Compound  Symmetry  System  Theory  Remark  Result  expt.
tetragonal Sn₂LaKO₆  P4/mmm, #123  -1% axial strain in the [001] direction  CHGNet 0.3.0+D3(BJ) (machine-learned potential)  -  volume 14 Å³ per atom  -
rhombohedral Al₄C₂Ge  R3m, #160  -  PET-OMat-S (machine-learned potential)  without LO-TO splitting  highest zone-center phonon 805 cm⁻¹  -
hexagonal Al₃Zr₃C₅  P6₃/mmc, #194  -  PBEsol  -  formation energy -0.6 eV per atom  -
rhombohedral YKS₂  R3̄m, #166  -  PBEsol  -  volume 25 Å³ per atom  volume 25.54 Å³/atom (293 K, diffraction)
spinel ZnGa2O4  Fd-3m  -  PBE0@PBE  -  computed band gap 5.0 eV  -
orthorhombic Co₇Ho₄Si₂  Pbam, #55  -  PBE  -  volume 16 Å³ per atom  -
monoclinic FeKSe₂  C2/c, #15  +2% (001) biaxial strain  r2SCAN  -  volume 29 Å³ per atom  -
monoclinic ordered In₀.₅Al₀.₅As₀.₅Sb₀.₅  Pm, #6  -  r2SCAN  -  density 4.881 g/cm³; mean distance to the nearest neighbour 2.580 Å; lattice constant a 7.508 Å; lattice constant b 4.328 Å; lattice constant c 7.522 Å; β of the conventional cell 109.6 °  -
β-quartz SiO₂  -  -  B3LYP  -  computed band gap 7.8 eV  SiO2 (phase not stated): band gap 9.0 eV (300 K)
trigonal Gd₂O₂Se  P3̄m1, #164  +1.5% axial strain in the [0001] direction  WC  -  magnetic moment 2.8 μB per atom  -
trigonal ordered AlSe₀.₇₅S₀.₂₅  P3m1, #156  +0.5% axial strain in the [112̄0] direction  PBE+D3(BJ)  -  mean transverse strain -0.112 %  -
trigonal SnIn₆Au₂  P3̄m1, #164  P3m1-ordered, unlike-pair fraction 33%  LDA  -  computed band gap 0.0 eV  -
orthorhombic Zr₂CN  Pmmn, #59  -  LDA  -  energy relative to the Fmmm structure 1.24 meV/atom  -
Sr2NCl  R-3m  -  PBE  -  formation energy -1.4 eV per atom  -
Cr4AlS8  F-43m  -  PET-OMat-S (machine-learned potential)  -  lowest optical phonon at the zone centre (negative if imaginary) 144.0 cm⁻¹  -
orthorhombic Sn₂Ag₃Au₃  Pmm2, #25  -  LDA  doubtful: it includes the strain energy of another functional's geometry  formation energy 0.1 eV per atom  -